Cs2In2(Te4O10)(TeO3)2 in P-1 by DD-r2SCANH with spin-orbit coupling → computed band gap 5.59 eV
Cd3As2O8 in P2_1/c by r2SCAN+rVV10 → cell volume per atom 13.8 Å3/atom [lab value: volume 13.91 Å³/atom (diffraction)]
Cu2SiTe3 in Cc by strained cells' levels (r2SCAN, without spin-orbit coupling) → electron DP constant 4.3 eV
lanthanum manganese iron silicide LaMnFeSi2 in P4/nmm by r2SCAN meta-GGA → G 69 GPa, Young's modulus (Y) 166 GPa
La3Pd2Sn3 in Cmcm by r2SCAN, from the optical spectrum → intraband plasma energy ħω_p 2.27 eV
Sc2RuZn3 intermetallic in R-3m, (21-31) slab by r2SCAN meta-GGA → γ_surf 1.57 J m⁻²
barium bismuth oxide Ba4Bi2O in I4mm by HSE06, with r2SCAN's spin-orbit correction → computed band gap energy E_g of the photodiode material 0.55 eV
La5As4S in I4/m by r2SCAN meta-GGA → compression modulus 73 GPa
Ti6ON in P-31c by isotropic Eliashberg theory in r2SCAN → superconducting transition temperature from isotropic Eliashberg theory 0.0 K
Pa5Hf in C2/m by r2SCAN meta-GGA → ΔE_f 0.03 eV per atom
holmium hafnium boride HoHfB4 in P6/mmm by isotropic Eliashberg theory in r2SCAN → superconducting transition temperature from isotropic Eliashberg theory 0.0 K
ordered MgGe0.5Si0.5P2 in I-4 by strained cells' levels (r2SCAN, without spin-orbit coupling) → electron DP constant 2.4 eV
tantalum niobium molybdenum telluride Ta2NbMoTe8 in Pm by r2SCAN meta-GGA → width of the photon-energy range with indefinite permittivity 0.00 eV, chroma C* 3, L* value 68, red–green coordinate a* 3, yellowness (b*) -1, smallest principal value of ħω_p 1.46 eV
ZnBa2O2I2 in C2/m by HSEsol → cell volume per atom 26.8 Å3/atom
NbCoSi in Pnma by r2SCAN meta-GGA → ⟨ε_2^inter⟩ (λ = 800–2500 nm) 37.3, average 700–1350 nm optical absorption per particle volume for a small spherical nanoparticle in water 3.4 μm² per μm³, average 400–700 nm optical absorption per particle volume for a small spherical nanoparticle in water 12.0 μm² per μm³
calcium copper hafnium sulfide Ca2Cu2HfS5 in C2/m by r2SCAN meta-GGA → compression modulus 65 GPa
cesium lithium zinc sulfide CsLiZnS2 in I-4m2, (105) slab by r2SCAN+rVV10 → γ_surf 0.51 J m⁻²
Ti2Nb3Mo4 intermetallic in I4/mmm by r2SCAN meta-GGA → calculated density 8.52 g/cc, ΔE vs. competing phases 48 meV/atom, cohesion energy 5.76 eV per atom, density of states at the Fermi energy 1.22 per eV per atom
GaZn2AgSe2S2 in Cm by r2SCAN+rVV10 → LTC in the direction of easiest heat flow at 300 K from the phonon Boltzmann equation at the r2SCAN level 2.52 W/m·K
(110)-oriented In2SeS2 surface in I4_1md by r2SCAN+rVV10 → γ_surf 0.46 J m⁻²
MgNiP in Pnma, (100) surface, no spin by r2SCAN meta-GGA → γ_surf 1.16 J m⁻²
Hf2NbIn intermetallic in P4/mmm by r2SCAN+rVV10 → cell volume per atom 20.6 Å3/atom
lanthanum iron boride LaFeB in P4/nmm by revTPSS → calculated density 6.35 g/cc, density of states at the Fermi energy 1.04 per eV per atom
beryllium cadmium tin arsenide BeCdSn2As4 in I-4, (103) slab by r2SCAN meta-GGA → γ_surf 0.71 J m⁻²
Ti5Al2C3 in R-3m by DFT (PBEsol) → room-temperature resistivity 15.1 uOhm cm
copper aluminum sulfide Cu2AlS3 in Cc by r2SCAN, Reuss's bound at 300 K → r2SCAN Reuss-averaged bulk modulus at 300 K 82.5 GPa
strontium vanadium oxide SrV2O5 in Pmmn, temperature: 300 by Boltzmann equation in PET-OMat, on a structure that the potential relaxed and DFT didn't (remark: without scattering by spins) → b-axis lattice thermal conductivity at 300 K (machine-learned interatomic potential, phonon BTE) 4.75 W/m·K, κ_ph ∥ c (300 K, BTE, ML potential) 3.48 W/m·K
Ba4SI3 in R-3m by r2SCAN+rVV10 → calculated density 5.14 g/cc, ΔE vs. competing phases 10 meV/atom, cohesion energy 3.84 eV per atom, density of states at the Fermi energy 0.53 per eV per atom
lithium zinc fluoride Li2Zn3F8 in C2/m by r2SCAN meta-GGA → magnetic moment per atom 0.00 μB/atom
double perovskite MoMnBa2O6 by r2SCAN meta-GGA → inverse absorption coefficient α⁻¹ at 30.4 nm from time-dependent density functional theory 17.8 nm, inverse absorption coefficient α⁻¹ at 58.4 nm from time-dependent density functional theory 4.4 nm, TDDFT reflectance at 30.4 nm 0.99 %, TDDFT reflectance at 58.4 nm 18.67 %
LaPd2Ga3 intermetallic in P6/mmm by anisotropic Eliashberg theory in r2SCAN → superconducting transition temperature from anisotropic Eliashberg theory in r2SCAN, including any correction for spin-orbit coupling 1.6 K
Ni3S4 in Fd-3m by r2SCAN meta-GGA → compression modulus 102 GPa